inverse perovskite LiBaF3: calculated and measured properties

Debye temperature
- measured: 417.9 K (single crystal, 293 K, from elastic constants, from Hill average velocities, ultrasonic pulse)
- calculated, PBEsol: 424.9 K
- calculated, PBE+D3: 406.5 K
- calculated, SevenNet-0+D3(BJ) (machine-learned potential): 385.1 K
- calculated, r²SCAN: 433 K

C44
- measured: 48.7 GPa
- calculated, SevenNet-0+D3(BJ) (machine-learned potential): 38.46 GPa
- calculated, PBEsol: 49.02 GPa
- calculated, r²SCAN: 51.9 GPa
- calculated, PBE+D3: 45.42 GPa

Static dielectric constant
- measured: 11.71 (cubic)
- calculated, PBEsol: 15.04
- calculated, HSE06+D3: 12.9
- calculated, revPBE: 27.9
- calculated, r2SCAN+D4: 12.7
- calculated, PBE: 19.28
- calculated, r²SCAN: 13
- calculated, RPBE: 31.6
- calculated, HSE06: 16.1
- calculated, r2SCAN+D3: 12.2
- calculated, PBE0: 15.6
- calculated, r2SCANh: 12.7
- calculated, r2SCAN0: 12.2
- calculated, LDA: 12.04
- calculated, revPBE+D3: 17.3

Transverse speed of sound
- measured: 2.956 km/s (cubic, 293 K, Hill average of single-crystal elastic constants, ultrasonic pulse)
- calculated, SevenNet-0+D3(BJ) (machine-learned potential): 2.735 km/s
- calculated, r²SCAN: 3.05 km/s
- calculated, PBEsol: 2.973 km/s
- calculated, PBE+D3: 2.891 km/s